GaIn2P2As (P3m1) by hybrid DFT (HSE06) → calculated band gap 1.41 eV
LuY (P-6m2) by LDA (VWN) → calculated band gap 0.00 eV
tetragonal Mn2CsP2 (I4/mmm), biaxial ε_∥ = -1.5%, (110) plane by DFT-PBE → calculated band gap 0.00 eV
monoclinic ZnMgO2 (C2/m) by r2SCAN+D3(BJ) → calculated band gap 3.04 eV [experimental value: ZnMgO2 (alloy, P63mc): band gap 4.5 eV (film)]
rhombohedral MoAsI (R3m), -1% uniaxial strain parallel to [1-100] by r2SCAN+rVV10 → calculated band gap 0.00 eV
CuSn4AuBi4 (C2) by PBE+D3(BJ) → calculated band gap 0.00 eV
tetragonal AlInSb2 (P-4m2) by PBEsol+D3(BJ) → calculated band gap 0.75 eV
tetragonal ZrHfBa2O6 (P4/mmm), at 1.5 gigapascals by PBE0@PBE → calculated band gap 5.91 eV
tetragonal Al2GaInN4 (I-4), -2.4% uniaxial strain parallel to [100] by PBE0@PBE → calculated band gap 4.08 eV
orthorhombic NiCoSi2 (Pmn21), with the lattice vectors of PtNiSi2 by optB88-vdW → calculated band gap 0.00 eV
monoclinic Sn2Si3C5 (Cm) by PBE0@PBE → calculated band gap 2.52 eV
Ga5N2As3 (Imm2), at 12 GPa by hybrid DFT (HSE06) → calculated band gap 0.00 eV